DFT results

LDA gives HfCu<sub>2</sub> (space group P6/mmm, No. 191) a V/N of 13.9 Å^3/atom.

PET-MAD-S 1.6+D3(BJ) (machine-learned potential) predicts that Al5C3N (space group P63mc) has a V/N of 11.2 Å^3/atom. Experiment gives Al5C3N (P63mc) a volume of 11.22 Å³/atom (diffraction).

PBEsol predicts that Zn6S3Te2Se (space group C2) has a V/N of 22.4 Å^3/atom.

r²SCAN+SOC gives Cs<sub>3</sub>Ag<sub>2</sub>Cl<sub>2</sub>Br<sub>3</sub> (space group I4/mmm, No. 139) (uniaxial strain ε = -1% along [110]) a V/N of 37.2 Å^3/atom.